Simulation summary

## Al$_{4}$GaAu$_{3}$La$_{2}$ (space group P$\bar{4}$m2, no. 115)
r²SCAN results
theoretical band gap including spin-orbit coupling: 0.00 eV

## SnInPd$_{4}$Y$_{2}$ (space group P$\bar{3}$m1, no. 164)
r²SCAN results
theoretical band gap including spin-orbit coupling: 0.00 eV

## Sn$_{2}$AlMgSr (space group I$\bar{4}$m2, no. 119)
r²SCAN results
theoretical band gap including spin-orbit coupling: 0.00 eV

## InIr$_{2}$Ba$_{6}$ (space group Immm, no. 71)
r²SCAN results
theoretical band gap including spin-orbit coupling: 0.00 eV

## Ta$_{3}$S$_{5}$ (space group P1, no. 1)
HSE results
theoretical band gap including spin-orbit coupling: 0.00 eV

## YTaAl (space group P4/nmm)
r²SCAN results
theoretical band gap including spin-orbit coupling: 0.00 eV

## ordered W$_{0.5}$Mo$_{0.5}$ (space group P2$_{1}$/m, no. 11)
r²SCAN results
theoretical band gap including spin-orbit coupling: 0.00 eV

## YbTe (space group Fm$\bar{3}$m, no. 225)
r2SCAN+rVV10 results
theoretical band gap including spin-orbit coupling: 0.00 eV
experiment: band gap = 1.7 eV (lower end of a quoted experimental range)

## HgIn4Te3 (space group Pmn21)
r2SCAN+rVV10 results
theoretical band gap including spin-orbit coupling: 0.00 eV

## CoTe$_{2}$ (space group P6$_{3}$mc, no. 186)
r2SCAN+rVV10 results
theoretical band gap including spin-orbit coupling: 0.00 eV
experiment: CoTe2 (Pnnm): band gap = 0 eV (a metal, no gap)

## CaCm(PO$_{4}$)$_{2}$ (space group P$\bar{1}$, no. 2)
r²SCAN results
theoretical band gap including spin-orbit coupling: 0.00 eV

## ZrI$_{2}$Br (space group Cmcm, no. 63)
r2SCAN+rVV10 results
theoretical band gap including spin-orbit coupling: 0.00 eV